LAK run on Ge2O6SnZr in R3m, +2% equibiaxial strain in (10-10) finished: calculated lowest direct bandgap = 2.970 eV
DFT-PBE run on YInN2 in P-3m1, on the lattice of YScN2 finished: calculated lowest direct bandgap = 0.925 eV
DFT (LDA) run on ordered WSe1.5Te0.5 in P3m1 finished: calculated lowest direct bandgap = 0.957 eV
HSE06@PBE run on C in R-3 finished: calculated lowest direct bandgap = 5.997 eV; vs experimental value: C (diamond, Fd-3m): smallest direct gap = 7.3 eV
PBEsol+D3(BJ) run on orthorhombic S2Si finished: calculated lowest direct bandgap = 2.916 eV
RPBE run on Ba2ZrTiO6 in Pmm2 finished: calculated lowest direct bandgap = 2.298 eV
PBEsol0 run on CdIn4O8Zn in F-43m, pressure: 20 GPa finished: calculated lowest direct bandgap = 3.851 eV
r2SCAN+D3(BJ) run on Ca2F6Sr in I4/mmm, -2% equibiaxial strain in (001) finished: calculated lowest direct bandgap = 7.943 eV
HSE06@PBE run on Cd2HgS3 in I-4m2 (remark: doubtful: the k-mesh, or the interpolation on it, may be too coarse) finished: calculated lowest direct bandgap = 1.374 eV
PBEsol0 run on alpha-PbO2-type O2Sn finished: calculated lowest direct bandgap = 3.653 eV; vs experimental value: O2Sn (Pbcn): band gap = 3.74 eV (film, optical transmission)
HSE06@PBE run on B1 SrTe, +0.8% equibiaxial strain in (001) finished: calculated lowest direct bandgap = 3.241 eV; vs experimental value: unstrained SrTe (Fm-3m): smallest direct gap = 3.6 eV (optical spectroscopy)
PBEsol+D3 run on ZnO in P63/mmc (remark: doubtful: it relaxed to a cell whose proportions differ from the given one's by over 8%) finished: calculated lowest direct bandgap = 0.894 eV; vs experimental value: ZnO (P63mc): band gap = 3.2 eV (bulk)
PBE+D3(BJ) run on Cd3HgS2Se2 in Pmm2, -0.75% biaxial strain in the (100) plane finished: calculated lowest direct bandgap = 0.400 eV
LAK run on Pb4S3Se2Sn in I4mm finished: calculated lowest direct bandgap = 0.367 eV
BLYP+D3(BJ) run on AlCu2InO4 in P-6m2 finished: calculated lowest direct bandgap = 1.123 eV
HSE06@PBE run on BBe2F2O3Rb in R32, -1% uniaxial deformation along [0001] finished: calculated lowest direct bandgap = 7.972 eV; vs experimental value: unstrained BBe2F2O3Rb (R32): optical gap = 8.18 eV (UV absorption edge)
hybrid DFT (HSE06) run on O9Pb3Ti2Zr in P-3m1 finished: calculated lowest direct bandgap = 3.509 eV
DFT (r2SCAN) run on Al4Br7 in R-3m, with the lattice vectors of In4Br7 finished: calculated lowest direct bandgap = 2.691 eV
GW (G0W0 from PBEsol) run on Li3PS4 in I-42m, +1.5% equibiaxial strain in (110) finished: calculated lowest direct bandgap = 4.539 eV
DFT-PBE run on IMg2P in P3m1, with the lattice vectors of Mg2PBr finished: calculated lowest direct bandgap = 2.740 eV
HSE06@PBE run on AgCl2Li in R-3m, +0.5% uniaxial deformation along [0001] finished: calculated lowest direct bandgap = 4.575 eV
HSE06+D4 run on delafossite AgInO2 in R-3m, -3.6% biaxial strain in the (10-10) plane finished: calculated lowest direct bandgap = 2.853 eV; vs experimental value: unstrained AgInO2 (3-layer polytype, R-3m): smallest direct gap = 3.0 eV (powder, diffuse reflectance)
DFT-PBEsol run on Al5As3InP3 in P1, +3.6% uniaxial deformation along [100], cell otherwise fixed finished: calculated lowest direct bandgap = 1.579 eV
HSE06@PBE run on AlGa3In2N6 in Cm, +1.2% equibiaxial strain in (100) finished: calculated lowest direct bandgap = 1.993 eV
hybrid DFT (HSE06) run on InGa2As3 in P63mc finished: calculated lowest direct bandgap = 0.386 eV
HSE06@PBE run on ordered Sn0.25Si0.75 in P-4m2, +0.75% uniaxial deformation along [110] finished: calculated lowest direct bandgap = 0.996 eV
DFT-PBE run on BiIn3O6 in R3, +1% uniaxial deformation along [11-20] finished: calculated lowest direct bandgap = 2.299 eV
hybrid DFT (HSE06) run on PbS2Zn in P-6m2, with the lattice vectors of SnZnS2 finished: calculated lowest direct bandgap = 1.788 eV
r2SCAN+D3(BJ) run on CdI3K in Pm-3m finished: calculated lowest direct bandgap = 0.688 eV
HSE06+D3(BJ) run on CdHgSeTe in R3m, biaxially strained by +3% in the (0001) plane, cell otherwise fixed finished: calculated lowest direct bandgap = 0.229 eV
DFT-PBE run on Sc3AlN4 in P4/mmm, -1.2% uniaxial strain along [110] (remark: doubtful: the gap is so narrow that the bands may be crossed or inverted) finished: calculated lowest direct bandgap = 0.062 eV
DFT (LDA) run on GaInO4Zn in R3m finished: calculated lowest direct bandgap = 0.948 eV; vs experimental value: GaInO4Zn (R-3m): band gap = 3.27 eV (powder, optical gap)